First-principles data

compound & space group & case & theory & remark & result & experimental value \\
\hline
MnSi & F-43m, #216 & - & DFT-PBE & - & electronic density of states near the Fermi level (within about 0.2 eV) 0.616 states/eV per atom; average electron speed at the Fermi level 4.846 10⁵ m/s; spin polarisation near the Fermi level -12.46 %; largest single-site spin moment (m_max) 2.803 μ_B; total energy with respect to the P213 structure 1195 meV per atom & MnSi (cubic B20, P213): ordered moment = 0.4 μB (for Mn, 0 K) \\
As3GaIn2 & P6_3mc, #186 & - & PET-MAD-S 1.6 (machine-learned potential) & - & V/N 26.6 Å³/atom & - \\
AgPtTi2 & P4/mmm, #123 & - & PET-OMat-S (machine-learned potential) & - & elastic tensor component C44 74.14 GPa; Poisson's ratio (Hill) 0.321; aggregate compressional wave velocity VP 4.533 km/s; polycrystalline shear wave velocity 2.328 km/s; Debye temperature from elastic constants 305.6 K & - \\
HfZr2TiSi4 & Pm & -1% biaxial strain in the (001) plane & DFT-PBE & - & V/N 16.7 Å³/atom & - \\
GaO4V2 & Fd-3m, #227 & - & SevenNet-l3i5 (machine-learned potential) & - & V/N 11.0 Å³/atom & - \\
Al2CoRh & P4/mmm, #123 & under uniaxial strain of +0.75% in the [100] direction & DFT-PBEsol & - & theoretical VBM–CBM gap 0.00 eV & - \\
AgPd2Sb2 & P-3m1, #164 & external pressure of 2 GPa & DFT-PBE & - & unit cell dimension a 3.255 Å; unit-cell parameter c 21.87 Å; D_calc 9.336 g/cm³; average nearest-neighbor distance 2.761 Å; average Pd-site bond length (12 nearest neighbors) 3.022 Å & - \\
C3Hf2V & C2/m, #12 & under uniaxial strain of -1% in the [010] direction & PET-OMAD-S (machine-learned potential) & - & V/N 11.0 Å³/atom & - \\
epsilon-GaTe & P-6m2 & - & PET-OMat-S+D3(BJ) (machine-learned potential) & without LO-TO splitting & top zone-centre optical mode 277 cm⁻¹ & GaTe (monoclinic, C2/m): highest zone-centre phonon = 283.8 cm⁻¹ (angle-resolved polarized Raman) \\
GeHfO8Si2 & I-4, #82 & - & SevenNet-0 (machine-learned potential) & - & lowest zone-center optical phonon frequency (negative if imaginary) -94.13 cm⁻¹ & - \\
InN & - & - & PBE0 & - & theoretical smallest valence-to-conduction band gap at the same k-point 1.354 eV & band gap = 0.7 eV (wurtzite, 298 K, approximate) \\
GaIn2Sb3 & Imm2, #44 & under uniaxial strain of +1.2% in the [100] direction & DFT-PBEsol & - & V/N 32.7 Å³/atom & - \\
Ga5AlP3As3 & Cm & -2% uniaxial strain along [100] & DFT-PBEsol & - & orientationally averaged effective hole mass (harmonic average) 0.170 m_0; E(ε) − E(0) 2.405 meV per atom; uniaxial normal stress (compression negative) -1.766 GPa & - \\
Au7Ni & Fm-3m, #225 & - & EAM (force field) & - & V/N 16.3 Å³/atom & - \\
Ge3Si3N8 & C2 & -3% uniaxial strain along [001] & HSE06@PBE & - & theoretical smallest valence-to-conduction band gap at the same k-point 4.584 eV & - \\
MgO3Zn2 & Cmc2_1, #36 & ε_biax = +3% in the (001) plane, all other strains zero & PET-MAD-S 1.6 (machine-learned potential) & - & E(ε) − E(0) 19.74 meV per atom; average in-plane stress (tensile positive) 8.434 GPa & - \\
TlGa3AlAs5 & R3m & - & DFT-r2SCAN & - & D_calc 5.583 g/cm³; average nearest-neighbor distance 2.474 Å; unit cell dimension a 4.086 Å; unit-cell parameter c 50.31 Å; average As-site bond length (4 nearest neighbors) 2.509 Å & - \\
Al2As3Ga & P3m1, #156 & - & PET-OMat-S (machine-learned potential) & - & B0 64 GPa & - \\
ordered Sn0.25Si0.75O2 & C2, #5 & - & DFT-PBE & - & average Sn-site bond length (4 nearest neighbors) 1.952 Å & - \\
MoSe6SnTi & P3m1, #156 & - & rev-vdW-DF2 & - & formation energy from the elements -0.57 eV atom⁻¹ & - \\
ordered AlSb0.25As0.75 & Amm2, #38 & - & DFT-PBE & - & orientationally averaged effective hole mass (harmonic average) 0.212 m_0 & - \\
Al4InN6Sc & Cm, #8 & - & DFT-PBE & - & V/N 12.0 Å³/atom & - \\
cubic LiO2Rh & - & - & PET-OMat-S (machine-learned potential) & - & V/N 9.8 Å³/atom & - \\
ordered W0.5Mo0.5O3 & Cmm2, #35 & external pressure of 9 GPa & DFT-PBE & - & theoretical VBM–CBM gap 1.02 eV & - \\
Al2B3GaN6 & Amm2, #38 & external pressure of 3 GPa & HSE06@PBE & - & theoretical smallest valence-to-conduction band gap at the same k-point 3.407 eV & - \\
CaGa2 & Imma, #74 & - & DFT-PBEsol & - & electronic density of states near the Fermi level (within about 0.2 eV) 0.314 states/eV per atom; Tm 1183 K & CaGa2 (P6/mmm): melting point = 1262 K (polycrystal, DSC in sealed Nb ampoule) \\
La2PbSi2Zn & Imm2, #44 & - & MACE-MPA-0 (machine-learned potential) & doubtful: it relaxed to a cell whose proportions differ from the given one's by over 8% & lowest zone-center optical phonon frequency (negative if imaginary) -33.46 cm⁻¹ & - \\
AlInMgO4 & Imma, #74 & - & PBE+D3(BJ) & - & average electron effective mass 0.30 m_0 & - \\
Si5Sn & P31m, #157 & - & DFT-PBE & - & G_VRH 51.34 GPa; isotropic Young's modulus in the Voigt–Reuss–Hill (VRH) scheme 125.6 GPa; elastic tensor component C11 151.9 GPa; elastic tensor component C12 41.93 GPa; elastic tensor component C13 29.09 GPa & - \\
Ga4P3N & Cm & +1.2% biaxial strain in the (010) plane & GFN1-xTB (tight binding) & - & V/N 20.6 Å³/atom & - \\
In3Ga2AlN6 & P3m1 & - & GFN1-xTB (tight binding) & without LO-TO splitting & top zone-centre optical mode 498 cm⁻¹ & - \\
O8ScTa2Y & I-4, #82 & - & DFT-PBE & - & orientationally averaged effective hole mass (harmonic average) 1.964 m_0 & - \\